Calculated properties

double perovskite NaCa2IO6 was studied in r2SCAN+rVV10, where its volume equals 12.5 Å³/atom. Within r2SCAN, D03 Fe3Ga (space group No. 225) is found to have a volume of 12.2 Å³/atom. Experimentally, Fe3Ga (Pm-3m) has a volume of 12.45 Å³/atom (diffraction).